DFT results

In the lab, BN (F-43m) shows a volume of 5.91 Å³/atom (diffraction).
Task: estimate the rev-vdW-DF2 result for BN (P-6m2, #187).
Answer: volume 8.8 Å³/atom

Task: estimate the PBE result for the indium aluminum oxide InAlO3 (C2/m, #12).
Answer: volume 12.2 Å³/atom